Simulation summary

Calculations on double perovskite La$_{2}$NiMnO$_{6}$ (space group P2$_{1}$/c) (double counting: following, kelvin: 600) with PBEsol+DMFT at 600 K yield a proportion of states on the magnetic ions at that gap's poorer edge of 45 %.
Calculations on Ba1 Hf1 O8 Rb2 Si2 (space group P-3m1, no. 164) with DFT (r2SCAN) yield a ΔE$_{f}$ of -3.04 eV per atom.
With DFT-PBE, we obtain for InPt$_{2}$Dy (space group P6$_{3}$/mmc) a V/N of 20.6 Å^3/atom.
With hybrid DFT (HSE06), we obtain for the lithium iron fluoride LiFe$_{2}$F$_{6}$ (space group P321) a maximum magnetic moment on an individual atom of 4.10 μ_B, a magnetization of 0.63 T and a min(E$_{non}$-FM) − E$_{FM}$ of -19 meV per magnetic atom.
With DFT-PBE, we obtain for the nickel arsenide Ni$_{9}$As (space group P$\bar{1}$) a bulk modulus B$_{0}$ of 189 GPa.
Calculations on the cobalt boride Co$_{23}$B$_{6}$ (space group Fm$\bar{3}$m) with DFT (r2SCAN) yield a mass density of 8.45 g/cm³, an energy above the convex hull of competing phases of 34 meV/atom, a cohesive energy of 5.11 eV per atom and a density of states at the Fermi energy of 0.78 per eV per atom.
With DFT (r2SCAN), we obtain for intermetallic BaCo$_{2}$Ga$_{9}$ (space group P6/mmm) a ΔE$_{f}$ of -0.34 eV per atom.
Calculations on the lanthanum rhodium germanide LaRh$_{3}$Ge$_{2}$ (space group Cccm) (ISPIN = 1) with DFT (r2SCAN) yield a ΔE$_{f}$ of -0.89 eV per atom.
With DFT-PBE, we obtain for the cerium scandium sulfide CeScS$_{2}$ (space group R$\bar{3}$m) a bulk modulus B$_{0}$ of 86 GPa.
Calculations on FeOI (space group Pmmn) with r²SCAN+rVV10 yield a mass density of 5.40 g/cm³, an energy above the convex hull of competing phases of 62 meV/atom and a cohesive energy of 4.10 eV per atom.
Calculations on the nickel nitride Ni$_{16}$N$_{3}$ (space group R$\bar{3}$m) with DFT (r2SCAN) yield a maximum magnetic moment on an individual atom of 0.90 μ_B, a magnetization of 0.40 T, a magnitude of the spin polarization at the Fermi level of 37 % and a min(E$_{non}$-FM) − E$_{FM}$ of 5 meV per magnetic atom.
As measured, Cs2AgInBr6 (Fm-3m) has an optical gap of 2.36 eV (powder, diffuse reflectance). Calculations on double perovskite Cs$_{2}$AgInBr$_{6}$ with DFT (r2SCAN) yield a calculated band-gap energy of 0.76 eV.
With DFT (r2SCAN), we obtain for UVB4 (space group Pbam) (no spin) a ΔE$_{f}$ of -0.67 eV per atom.
With PBEsol+DMFT at 600 K, paramagnetic, we obtain for La$_{2}$FeO$_{2}$S$_{2}$ (space group Pccm) (double counting: following, kelvin: 600) a DMFT band gap in the paramagnetic phase of 1.1 eV, a largest long-lived local moment along one axis in paramagnetic DMFT of 3.7 μ_B and a largest DMFT instantaneous on-site magnetic moment (z component) of 3.73 μ_B.
With DFT (r2SCAN), we obtain for the rubidium chromium selenide Rb$_{3}$CrSe$_{4}$ (space group Fmm2) a ΔE$_{f}$ of -1.01 eV per atom.
With DFT (r2SCAN), we obtain for intermetallic YbYGa$_{4}$ (space group P6/mmm) a maximum magnetic moment on an individual atom of 0.18 μ_B, a magnetization of 0.02 T, a magnitude of the spin polarization at the Fermi level of 54 % and a min(E$_{non}$-FM) − E$_{FM}$ of 0.0 meV per magnetic atom.